CdZn2S2Se [Imm2] by M11 => calculated smallest direct gap 7.138 eV
wurtzite Si0.5Ge0.5 [P63mc, no. 186], 6 GPa by DFT-LDA => calculated smallest direct gap 0.594 eV
C7Si [R3m, no. 160] by r2SCAN+SOC => calculated smallest direct gap 3.665 eV
HgSe [P3221, no. 154] by GLLB-SC => calculated smallest direct gap 2.381 eV [experimental value: HgSe (F-43m): band gap 0.0 eV (zero-gap material)]
CsH2I [Pmmn, no. 59] by DFT-LDA => calculated smallest direct gap 4.677 eV
Li2NaInCl6 [R3, no. 146], (10-10) in-plane biaxial strain of -2.4% by DFT-LDA => calculated smallest direct gap 3.517 eV
SrPbTi2O6 [Pmm2] by DD-RSH-CAM => calculated smallest direct gap 4.318 eV
WMo2S5Te [Cm, no. 8] by HSE06+D3(BJ) => calculated smallest direct gap 2.028 eV, hole eff. mass (directional harmonic avg.) 0.719 m_0
Cs3Au2I [Immm, no. 71], uniaxially strained by -3% along [001] by r2SCAN meta-GGA => calculated smallest direct gap 3.083 eV
B2AsSb [P-4m2, no. 115], -2.25% axial strain along [001] at fixed cross-section by PBEsol+SOC => calculated smallest direct gap 0.630 eV
orthorhombic BaSi2 by PBEsol0 => calculated smallest direct gap 2.083 eV [experimental value: BaSi2 (Pnma): smallest direct gap 1.39 eV (film, 500 nm, 295 K, direct absorption edge from photocurrent spectrum)]
BaMg2SeS2 [Immm, no. 71], uniaxially strained by +3% along [001] by HSE06 hybrid DFT => calculated smallest direct gap 2.722 eV